Simulation summary

formula & symmetry & system & method & remark & result & lab value \\
\hline
delafossite AgCrO$_{2}$ & - & Zn$_{Ag}$, site fraction 1/7 & GGA-PBE & not the ground state & lattice constant a 3.000 Å; unit-cell edge length c 18.83 Å; avg. dopant–NN distance (2 neighbors) 2.159 Å; ΔV$_{atom}$/V$_{atom}$ -0.565 % & - \\
WMoSi4 & Imma & Ge substituting for Si (next to 3 Mo, 5 Si and 2 W), 1 in 24 & GGA-PBEsol & - & lattice constant a 4.528 Å; unit cell dimension b 7.833 Å; unit-cell edge length c 9.053 Å; avg. dopant–NN distance (10 neighbors) 2.637 Å; ΔV$_{atom}$/V$_{atom}$ 0.478 % & - \\
GaAl$_{2}$Sb$_{2}$As & P3m1 & - & GGA-PBE & - & lattice constant a 4.290 Å; unit-cell edge length c 10.48 Å & - \\
C15 ScNi$_{2}$ & - & Hf$_{Sc}$, x_Hf = 12.5% & GGA-PBEsol & - & lattice constant a 6.813 Å; avg. dopant–NN distance (16 neighbors) 2.849 Å; ΔV$_{atom}$/V$_{atom}$ 0.015 % & - \\
ordered In$_{0.5}$Al$_{0.5}$P & P3m1 & Zn$_{Al}$ (site 1 of 3), x_Zn = 11.1% & GGA-PBEsol & - & lattice constant a 4.005 Å; unit-cell edge length c 19.62 Å; avg. dopant–NN distance (4 neighbors) 2.398 Å; ΔV$_{atom}$/V$_{atom}$ -0.478 % & - \\
BeTeO4 & I-4 & - & r²SCAN & - & lattice constant a 4.911 Å; unit-cell edge length c 7.373 Å & - \\
Fe4SeTe3 & Amm2 & - & PBE+D3(BJ) & - & lattice constant a 3.576 Å; unit cell dimension b 7.144 Å; unit-cell edge length c 12.32 Å; density 7.226 g/cm³; mean distance to the closest neighbouring atom 2.471 Å; mean spacing of neighbouring layers 6.163 Å & - \\
niobium rhenium silicide (NbReSi) & P$\bar{6}$2m & - & GGA-PBEsol & - & lattice constant a 6.819 Å; unit-cell edge length c 3.278 Å & a = 6.719, c = 3.485 Å (hexagonal ZrNiAl-type, 300 K, powder XRD) \\
titanium molybdenum nickel silicide (Ti$_{2}$MoNiSi$_{4}$) & Pm & - & GGA-PBEsol & - & lattice constant a 4.772 Å; unit cell dimension b 3.550 Å; unit-cell edge length c 6.641 Å; density 5.418 g/cm³; mean distance to the closest neighbouring atom 2.373 Å; average nearest-neighbor distance around Mo (CN = 6) 2.522 Å & - \\
Au-Sn-In compound AuSn$_{2}$In$_{2}$ & C222 & As$_{In}$ (site 2 of 2), x_As = 25% & r²SCAN & - & lattice constant a 6.474 Å; unit cell dimension b 11.69 Å; unit-cell edge length c 6.445 Å; avg. dopant–NN distance (4 neighbors) 2.803 Å; ΔV$_{atom}$/V$_{atom}$ -2.691 % & - \\
LaBi$_{2}$O$_{4}$Cl & P4/mmm & - & r²SCAN & - & lattice constant a 3.953 Å; unit-cell edge length c 9.157 Å & a = 3.955, c = 9.127 Å (X-ray and neutron powder diffraction) \\
lead sulfide (PbS) & I4/mmm & Sb$_{Pb}$, 6.25% Sb doping, -0.5% biaxial strain in the (001) plane & GGA-PBE & - & lattice constant a 4.228 Å; unit-cell edge length c 6.001 Å; avg. dopant–NN distance (6 neighbors) 2.881 Å; ΔV$_{atom}$/V$_{atom}$ -0.235 % & - \\
ordered Cs$_{0.25}$K$_{0.75}$Br & Im$\bar{3}$m & S$_{Br}$, site fraction 1/16 & GGA-PBE & - & lattice constant a 8.274 Å; avg. dopant–NN distance (8 neighbors) 3.538 Å; ΔV$_{atom}$/V$_{atom}$ -0.622 % & - \\
HfTi4N5 & Immm & - & GGA-PBEsol & - & lattice constant a 3.021 Å; unit cell dimension b 4.279 Å; unit-cell edge length c 15.12 Å; density 7.479 g/cm³; mean distance to the closest neighbouring atom 2.111 Å; shortest interatomic contact 2.096 Å & - \\
SnGe$_{2}$Si$_{3}$N$_{8}$ & Pm & Al$_{Si}$ (site 2 of 3), site fraction 1/9 & GGA-PBE & - & lattice constant a 7.979 Å; unit cell dimension b 3.075 Å; unit-cell edge length c 8.106 Å; avg. dopant–NN distance (4 neighbors) 1.907 Å; ΔV$_{atom}$/V$_{atom}$ 1.341 % & - \\
Au-Cu-Sn compound Au$_{2}$CuSn$_{3}$ & P6$_{3}$/mcm & - & GGA-PBEsol & - & lattice constant a 7.356 Å; unit-cell edge length c 5.389 Å & - \\
ordered Sn$_{0.75}$Ge$_{0.25}$O$_{2}$ & Pmmm & Ga$_{Sn}$ (site 1 of 3), site fraction 1/6 & GGA-PBEsol & - & lattice constant a 3.118 Å; unit cell dimension b 6.582 Å; unit-cell edge length c 6.633 Å; avg. dopant–NN distance (6 neighbors) 2.019 Å; ΔV$_{atom}$/V$_{atom}$ -1.756 % & - \\
ordered Sn$_{0.5}$Ge$_{0.5}$O & P4/nmm & F$_{O}$ (next to 4 Ge), site fraction 1/16 & rVV10 & - & lattice constant a 3.789 Å; unit-cell edge length c 9.291 Å; avg. dopant–NN distance (4 neighbors) 2.312 Å; ΔV$_{atom}$/V$_{atom}$ -0.931 % & - \\
CoCuAl2 & Cmmm & - & LDA & - & lattice constant a 4.918 Å; unit cell dimension b 8.388 Å; unit-cell edge length c 7.940 Å & - \\
InGaMgO4 & R3m & - & LDA & - & lattice constant a 3.308 Å; unit-cell edge length c 25.01 Å; density 5.734 g/cm³; mean distance to the closest neighbouring atom 1.967 Å; shortest interatomic contact 1.911 Å & - \\
LaSH & P4/nmm & - & r²SCAN & - & lattice constant a 4.071 Å; unit-cell edge length c 6.605 Å; density 5.217 g/cm³; mean distance to the closest neighbouring atom 2.655 Å; shortest interatomic contact 2.499 Å & - \\
Ti$_{3}$Nb$_{2}$CN$_{4}$ & Cm & - & r²SCAN & - & lattice constant a 10.15 Å; unit cell dimension b 3.061 Å; unit-cell edge length c 7.516 Å & - \\
ordered HfSi$_{0.5}$Sn$_{0.5}$ & P2$_{1}$/m & - & GGA-PBEsol & - & lattice constant a 5.347 Å; unit cell dimension b 3.908 Å; unit-cell edge length c 7.382 Å; density 10.85 g/cm³; mean distance to the closest neighbouring atom 2.668 Å; angle between the a and c axes of the conventional cell 90.15 ° & - \\
SiGe & P1 & - & r²SCAN & - & lattice constant a 3.921 Å; unit cell dimension b 6.795 Å; unit-cell edge length c 10.38 Å & - \\